Calculated properties

formula & space group & system & functional & remark & result & lab value \\
\hline
Cd1 Mg1 S5 Zn3 & R3m & uniaxially strained by -1% along [1-100] & PBEsol & - & static εr 8.8 & - \\
L12 PtPd3 & - & (001)-plane biaxial strain: -1% & SCAN & doubtful & average vF 2.690 10⁵ m/s & - \\
Mg2Cd3S5 & R3m & - & MS1 & - & average volume per atom 24.6 A^3/atom & - \\
Cr1 Hf2 N6 Ti1 Zr2 & C2 & - & PBEsol+DMFT & not the ground state & largest local d moment surviving at long times in the paramagnet 2.508 μB; maximum instantaneous local moment of a d shell 2.789 μB & - \\
BaSr3Sn2S8 & C2 & - & HSE06 & - & Γ-point frequency of the computational cell's topmost phonon branch 365.3 cm⁻¹; energy relative to the composition-weighted average of Sr2SnS4 and Ba2SnS4 in their Ama2 forms -0.439 meV atom⁻¹ & - \\
Y1 Zn1 & Pm-3m & cell parameters taken from MgY & PBEsol & - & mean distance to the closest neighbouring atom 3.255 angstrom; average Zn-site bond length (8 nearest neighbors) 3.255 angstrom & - \\
rock-salt NbC & - & uniaxially strained by +0.75% along [111] & HSE06 & - & calculated band gap 0.00 eV & unstrained NbC (Fm-3m): band gap 0 eV (a metal, no gap) \\
Hf1 Ru3 Sc2 & P4/mmm & - & PBEsol & - & enthalpy of formation -0.62 eV atom⁻¹ & - \\
Fe1 O6 Os1 Sr1 & P312 & - & r2SCAN & - & largest single-site spin moment (m_max) 1.696 μB; energy relative to the composition-weighted average of SrOs2O6 and SrFe2O6 in their P-31m forms -42.46 meV atom⁻¹ & - \\
3C-SiC & F-43m & (111)-plane biaxial strain: +1%, cell clamped out of plane & r2SCAN & without LO-TO splitting & ω_max(Γ) 790 cm⁻¹ & unstrained SiC (3C (zinc blende), F-43m): highest zone-centre phonon 797.5 cm⁻¹ (292 K, FTIR reflectance) \\
Pb4 Se5 Sn1 & C2/m & - & HSE06 & - & calculated smallest direct gap 0.517 eV & - \\
YAgZnAl2 & I4mm & on the lattice of YCuZnAl2 & r2SCAN & without LO-TO splitting & ω_max(Γ) 338 cm⁻¹ & - \\
Pd3 Pt5 & Amm2 & - & r2SCAN & - & calculated band gap 0.00 eV & - \\
Ir1 P1 Sb1 & P21/c & (001)-plane biaxial strain: +1.5% & r2SCAN & doubtful & static εr 25.5 & - \\
HgZn4STe4 & R3m & +1% uniaxial strain along [1-100], other dimensions held & r2SCAN & without LO-TO splitting & ω_max(Γ) 303 cm⁻¹ & - \\
Li1 Ta2 & P21/m & - & LDA & - & average volume per atom 16.9 A^3/atom & - \\
Rh1 Ta1 Zr2 & Cmmm & - & HSEsol & - & average volume per atom 18.4 A^3/atom & - \\
Ag1 Co1 Ga2 Ni4 & I4/mmm & - & PBEsol & - & enthalpy of formation -0.13 eV atom⁻¹ & - \\
ZrVI6 & P-31m & - & PBEsol+SOC & not the ground state & magnetic moment per atom 0.36 μB per atom & - \\
ZnSnSb2 & I-42d & +0.75% biaxial strain in the (110) plane & HISS & - & calculated smallest direct gap 0.778 eV; E_strained − E_unstrained 1.197 meV atom⁻¹; average in-plane normal stress (+ tensile, − compressive) 0.821 GPa & unstrained ZnSnSb2 (chalcopyrite, I-42d): band gap 0.4 eV \\
orthorhombic PtSi & - & (100)-plane biaxial strain: +3%, cell clamped out of plane & mBEEF & - & calculated band gap 0.00 eV & unstrained PtSi (B31, Pnma): band gap 0 eV (a metal, no gap) \\
Ba3 Nb1 Se9 Sr1 Ta1 & P3m1 & - & HSE06 & - & calculated band gap 0.71 eV & - \\
Br1 H1 Hf1 Te1 & R3m & - & HSE06+D3(BJ) & - & enthalpy of formation -1.14 eV atom⁻¹ & - \\
Ba1 Mn1 O1 S1 & P21/m & (010)-plane biaxial strain: -1% & AK13 & - & largest single-site spin moment (m_max) 4.318 μB & - \\
Mn1 P2 & P6/mmm & - & HSE06 & not the ground state & calculated band gap 0.00 eV & - \\
Cs3 O2 P1 S2 & Imm2 & - & PBEsol+U & - & electron effective mass m* 0.36 m_e & - \\
As1 Bi2 P1 Ti4 & P2/m & - & BEEF-vdW & - & electronic density of states near the Fermi level (within about 0.2 eV) 0.708 states/eV per atom & - \\
Ge1 Pd2 Si1 Ti2 & R3m & (0001)-plane biaxial strain: +1.2% & PBEsol & doubtful & static εr 26.4 & - \\
RbCeS2 & R-3m & - & HSE03 & - & largest single-site spin moment (m_max) 0.986 μB & - \\
Au2 Zn3 & R-3m & - & PET-MAD-S 1.6 (machine-learned potential) & - & enthalpy of formation -0.17 eV atom⁻¹ & - \\
C1 N1 Zr2 & Pmmn & cell parameters taken from Nb2CN & HISS & - & calculated band gap 0.00 eV & - \\
Al2 In3 N8 Sc3 & P2/m & uniaxially strained by -3% along [010] & PBEsol & without LO-TO splitting & ω_max(Γ) 676 cm⁻¹ & - \\